| Formula | Space group | System | Functional | Remark | Volume [Å³ per atom] | experiment |
|---|---|---|---|---|---|---|
| monoclinic Hf4 N3 | C2/m | -3% biaxial strain in the (001) plane | PET-OMAD-S (machine-learned potential) | - | 12.5 | - |
| triclinic As1 In3 Se4 Zn1 | P1 | - | DFT-HSE06 | - | 28.2 | - |
| tetragonal Hg2 Se7 Zn5 | I-4m2 | - | MACE-MPA-0+D3(BJ) (machine-learned potential) | - | 24.6 | - |
| tetragonal Cr1 Mn6 Mo3 V2 | I4mm | at 3 GPa | DFT-r2SCAN | - | 12.2 | - |
| orthorhombic Cr2 N4 Ti1 V1 | Pmm2 | at 4.5 GPa | DFT-PBEsol | doubtful | 8.5 | - |
| Ta4ZnTlC2 | P-6m2 | - | DFT-r2SCAN | - | 15.1 | - |
| orthorhombic Ni1 Ru2 | Cmcm | - | MACE-MPA-0 (machine-learned potential) | - | 13.1 | - |
| tetragonal Fe1 La1 N1 Sn1 | P4/nmm | spins ferromagnetic | DFT-PBEsol | - | 17.8 | - |
| trigonal Co2 Ga3 | P-3m1 | -1% uniaxial strain along [0001] | SevenNet-0 (machine-learned potential) | - | 13.6 | - |
| trigonal Co1 Pt2 Si4 W2 | P3m1 | - | SevenNet-l3i5 (machine-learned potential) | - | 15.9 | - |
| rhombohedral manganese(III) oxide | R-3 | -2% biaxial strain in the (0001) plane | DFT-PBEsol | - | 9.4 | unstrained Mn2O3 (R-3): volume = 9.87 Å³/atom (diffraction) |
| trigonal Au2 Cd1 La1 Zn2 | P-3m1 | - | DFT-PBEsol | doubtful: it relaxed to a cell whose proportions differ from the given one's by over 8% | 20.1 | - |
| monoclinic As2 B5 P3 | C2 | - | DFT-PBEsol | - | 12.3 | - |
| monoclinic Al1 Ga2 In1 Sb4 | C2 | - | DFT-r2SCAN | - | 30.5 | - |
| CrMnCu6 | P4/mmm | - | DFT-PBEsol | not the ground state | 12.1 | - |
| orthorhombic O4 Pt1 Zn2 | Imma | Imma order with 46% unlike pairs | DFT (LDA) | - | 10.9 | - |